Calculated properties

## trigonal PbSi2CGe2 in P3m1, no. 156, biaxially strained by +1% in the (11-20) plane
PET-OMat-S (machine-learned potential) results
lowest optical phonon frequency at Γ (imaginary shown as negative): 55.91 cm^-1

## orthorhombic Cs2SeF2Br3Cl in Fmm2, no. 42
PET-MAD-S 1.6 (machine-learned potential) results
remark: doubtful: the cell and its end members may not have kept one structure
alloy formation enthalpy from the I4/mmm parent compounds Cs2SeF2Cl4 and Cs2SeF2Br4: 1.616 meV per atom

## rhombohedral CdZn3S3Se in R3m, no. 160
sX-LDA results
calculated electronic band gap: 2.2 eV

## LuInSe2 in R3m
r²SCAN0 results
calculated lowest direct band-gap energy E_dir: 3.193 eV

## spinel magnesium orthogermanate
DFT-PBEsol results
remark: without LO-TO splitting
highest phonon wavenumber at q = 0 (without LO–TO splitting): 745 cm^-1
experiment: highest zone-centre phonon = 777 cm⁻¹ (powder, Raman)

## beta-tellurium(VI) oxide, -1.6% uniaxial deformation along [0001]
evGW@r²SCAN results
calculated lowest direct band-gap energy E_dir: 4.188 eV

## tetragonal KCoO2 in P4/nmm, no. 129
r²SCAN+rVV10 results
remark: not the ground state
ΔEf: -1.5 eV per atom

## rhombohedral MgZnSe2 in R3m, no. 160
SevenNet-l3i5 (machine-learned potential) results
lowest optical phonon frequency at Γ (imaginary shown as negative): 47.95 cm^-1

## HfZrSnS6 in R3
r²SCAN+D3(BJ) results
hole eff. mass (directional harmonic avg.): 0.864 m_0

## tetragonal Rb2CdF2Cl2 in I4/mmm, no. 139, under 6 GPa
DFT-HSE06 results
cell volume per atom: 21 Å³ per atom

## CuTe2 in Pnnm
MS0 results
cell volume per atom: 24 Å³ per atom

## trigonal MgCd3SeTe3 in P3m1, no. 156
DFT-PBEsol results
remark: without LO-TO splitting
highest phonon wavenumber at q = 0 (without LO–TO splitting): 262 cm^-1